Computed values

DFT-PBEsol gives NbMoCu2Al4 (P-4m2) (remark: without LO-TO splitting) a highest optical phonon frequency at Γ of 415 cm⁻¹.
rVV10 predicts that Bi2SbAsSe2Te4 (Pm) has an incompressibility of 34 GPa.
r2SCAN50 gives In2SrI4 (C2/m, No. 12) (-0.8% (010) biaxial strain) a calculated direct band gap of 5.026 eV.
PET-MAD-S 1.6 (machine-learned potential) predicts that AlPt2TiCa (I-4m2, No. 119) has an elastic stiffness constant C44 of 40.47 GPa, a νH of 0.341, a polycrystalline longitudinal sound velocity of 4.238 km s⁻¹, a polycrystalline shear wave velocity of 2.083 km s⁻¹ and a Debye temperature from elastic constants of 259.4 K.
DFT (r2SCAN) predicts that NbNi3Si4 (R3) has a near-Fermi-level density of states (DOS, window half-width ≈ 0.2 eV) of 0.468 states/eV per atom.
In experiments on AlCuSe2 (I-42d), the static permittivity is 8.28 (in the basal plane, polarised infrared reflectivity). DFT (r2SCAN) predicts that chalcopyrite AlCuSe2 has a static k value of 9.
HSE06+D3 predicts that SiH3Cl (Pmn21, No. 31) has a volume per atom of 17 Å³ per atom.
DFT-PBEsol predicts that Ni4PdSr (P-6m2, No. 187) has a lowest ω_opt(Γ) (< 0 if imaginary) of 81.68 cm⁻¹.
DFT-PBEsol gives ordered Ge0.375Si0.625 (P-4m2, No. 115) (+1.2% (110) biaxial strain) a strain energy Es of 2.849 meV atom⁻¹ and an average in-plane normal stress (+ tensile, − compressive) of 1.793 GPa.
DFT-PBEsol gives CaLiAs (P63/mmc, No. 194) a lowest ω_opt(Γ) (< 0 if imaginary) of 58.02 cm⁻¹.
DFT-PBEsol gives AuAgCs2Te2 (P-6m2, No. 187) (+1% uniaxial deformation along [0001], cell otherwise fixed) a strain energy Es of 0.371 meV atom⁻¹ and a stress along the uniaxial loading direction (positive for tension) of 0.329 GPa.
DFT (r2SCAN) gives CdMg2O3 (Immm, No. 71) a formation enthalpy of -2.4 eV atom⁻¹.